Calculated properties

AuSi2P3 in Cc / r2SCAN+rVV10 / shear modulus of elasticity: 54 GPa / modulus of elasticity: 138 GPa
PtI2 in Im-3m / DFT-r2SCAN / shear modulus of elasticity: 8 GPa / modulus of elasticity: 21 GPa
Zr2Se3 in R-3c / DFT-r2SCAN / shear modulus of elasticity: 38 GPa / modulus of elasticity: 98 GPa
Cs4MgSb2 in R-3m / r2SCAN+rVV10 / shear modulus of elasticity: 4 GPa / modulus of elasticity: 10 GPa
PbTi3O7 in C2 / DFT-r2SCAN / shear modulus of elasticity: 63 GPa / modulus of elasticity: 167 GPa
HfZrWC3 in P3m1 / DFT-PBEsol / shear modulus of elasticity: 205 GPa / modulus of elasticity: 498 GPa [experimental value: HfZrWC3 (alloy, Fm-3m): Young's modulus 443 GPa (ultrasonic)]
Ca2PtAg in Fm-3m / r2SCAN+rVV10 / shear modulus of elasticity: 25 GPa / modulus of elasticity: 66 GPa
Mg4SiS6 in Cc / DFT-r2SCAN / shear modulus of elasticity: 21 GPa / modulus of elasticity: 54 GPa
ZrTiS3 in R-3 / DFT (LDA) / shear modulus of elasticity: 53 GPa / modulus of elasticity: 133 GPa
Cs2BaPbF6 in P21/c / DFT-r2SCAN / shear modulus of elasticity: 12 GPa / modulus of elasticity: 32 GPa
rocksalt scandium(III) nitride / DFT-r2SCAN / shear modulus of elasticity: 169 GPa / modulus of elasticity: 401 GPa
BaPb2 in P-3m1 / DFT-r2SCAN / shear modulus of elasticity: 17 GPa / modulus of elasticity: 43 GPa
Co2V2O7 in P-1 / r2SCAN+U / shear modulus of elasticity: 32 GPa / modulus of elasticity: 84 GPa
Ta4Pd5Sn5 in I-4 / DFT-r2SCAN / shear modulus of elasticity: 52 GPa / modulus of elasticity: 139 GPa
Ba2CaBi2 in I-42d / r2SCAN+rVV10 / shear modulus of elasticity: 15 GPa / modulus of elasticity: 37 GPa
Ti3Sn11O7 in P21 / DFT-r2SCAN / shear modulus of elasticity: 35 GPa / modulus of elasticity: 86 GPa
CoNiBe6 in P4/mmm / DFT-r2SCAN / shear modulus of elasticity: 96 GPa / modulus of elasticity: 239 GPa
Ba5P4 in Cmce / r2SCAN+rVV10 / shear modulus of elasticity: 20 GPa / modulus of elasticity: 51 GPa
SmReCo in Imma / DFT-r2SCAN / shear modulus of elasticity: 46 GPa / modulus of elasticity: 125 GPa
CaAs2O6 in C2/c / DFT-r2SCAN / shear modulus of elasticity: 23 GPa / modulus of elasticity: 59 GPa
bismuth nickel manganese oxide (Bi2NiMnO6) in C2/c / r2SCAN+U / shear modulus of elasticity: 71 GPa / modulus of elasticity: 182 GPa
LiBiTe2 in R-3m / r2SCAN+rVV10 / shear modulus of elasticity: 21 GPa / modulus of elasticity: 52 GPa
CuAgAsP3 in P21 / r2SCAN+rVV10 / shear modulus of elasticity: 37 GPa / modulus of elasticity: 97 GPa
Mg4NiO5 in R-3m / r2SCAN+U / shear modulus of elasticity: 121 GPa / modulus of elasticity: 294 GPa
Mg2HgIn2SnGe2P8 in P-4 / DFT-r2SCAN / shear modulus of elasticity: 34 GPa / modulus of elasticity: 88 GPa
Ca9Zr5Sn4N18 in C2/m / r2SCAN+rVV10 / shear modulus of elasticity: 117 GPa / modulus of elasticity: 285 GPa
Zr3VBeB7 in P3m1 / DFT-r2SCAN / shear modulus of elasticity: 228 GPa / modulus of elasticity: 519 GPa
BiSn4PTe4 in I4/m / DFT-r2SCAN / shear modulus of elasticity: 28 GPa / modulus of elasticity: 70 GPa
BaSr2PbTe4 in Pmmm / r2SCAN+rVV10 / shear modulus of elasticity: 21 GPa / modulus of elasticity: 54 GPa
Ge4S5 in P-3m1 / r2SCAN+rVV10 / shear modulus of elasticity: 19 GPa / modulus of elasticity: 47 GPa
Pt15Sn14S18 in R3 / DFT-r2SCAN / shear modulus of elasticity: 52 GPa / modulus of elasticity: 133 GPa
copper metagermanate (CuGeO3) in P21/c / r2SCAN+U / shear modulus of elasticity: 74 GPa / modulus of elasticity: 194 GPa